DFT results

At the TPSS level, Na5Rb in P-3m1, No. 164 shows an electronic density of states near the Fermi level (within about 0.4 eV) of 0.548 states/eV per atom.
According to MACE-MPA-0 (machine-learned potential), AlN2Ti in P-4m2, No. 115 has an elastic stiffness c44 of 83.31 GPa, a Poisson's ratio (Voigt–Reuss–Hill average) of 0.319, a polycrystalline longitudinal sound velocity of 8.649 km/s, a transverse sound velocity vt of the polycrystalline aggregate of 4.463 km/s and a Debye temperature from elastic constants of 663.7 K.
According to PBE+D3, cubic GaSb has a volume per atom of 29 Å³ per atom.
According to PBEsol, Mo in Im-3m has a volume per atom of 15 Å³ per atom. As measured, it has a volume of 15.57 Å³/atom (diffraction).
According to GFN1-xTB (tight binding), zinc blende AsB (+1.6% (111) biaxial strain, out-of-plane dimension fixed) has a calculated energy band gap of 1.2 eV. In the lab, unstrained AsB (zincblende, F-43m) shows a band gap of 1.82 eV.
According to PBEsol, AgBiTe2 in R-3m (remark: without LO-TO splitting) has an ω_max(Γ) of 117 cm-1.
According to PBEsol, TiGa3 in P4/mmm has an in-plane ρλ product of 9.530 10⁻¹⁶ Ω m² and a c-axis resistivity scaling figure of merit (ρ0λ) of 11.21 10⁻¹⁶ Ω m².
According to Stillinger-Weber (force field), zinc blende SeZn (biaxially strained by -1% in the (001) plane) has a volume per atom of 23 Å³ per atom. Experimentally, unstrained SeZn (F-43m) has a volume of 22.55 Å³/atom (diffraction).
At the GFN1-xTB (tight binding) level, gray tin (Sn) (biaxially strained by -2% in the (001) plane) shows a strain energy Es of 5.146 meV/atom and a mean in-plane normal stress in the tension-positive convention of -1.166 GPa.
According to HSE06, N2SZr2 in P-3m1, No. 164 (biaxially strained by +1% in the (0001) plane) has a calculated smallest direct gap of 2.599 eV.
According to PBE+rVV10L, rock salt PSn has an electronic density of states near the Fermi level (within about 0.2 eV) of 0.326 states/eV per atom, an average band velocity magnitude at EF of 13.68 10⁵ m/s, an unscreened plasma energy averaged over polarisation directions of 8.696 eV and a ρ × λ (directional average) of 9.098 10⁻¹⁶ Ω m².
According to optB88-vdW, CInLu3 in Pm-3m, No. 221 has a volume per atom of 21 Å³ per atom.
At the GFN1-xTB (tight binding) level, 2H-CSi in P63mc, No. 186 (wurtzite-type initial configuration) shows a calculated smallest direct gap of 4.218 eV. As measured, CSi (cubic, F-43m) has a smallest direct gap of 6.0 eV (300 K).
According to PBE, NaSe2Y in R-3m, No. 166 (lattice fixed to that of NaInSe2) has a calculated smallest direct gap of 2.570 eV.
According to LDA, D022 Al3Ta in I4/mmm, No. 139 has an electronic density of states near the Fermi level (within about 0.2 eV) of 0.147 states/eV per atom.
At the LDA level, cristobalite-type BO4P in I-4, No. 82 (+1.5% (001) biaxial strain, out-of-plane dimension fixed) shows a CBM effective mass of 0.67 m_e.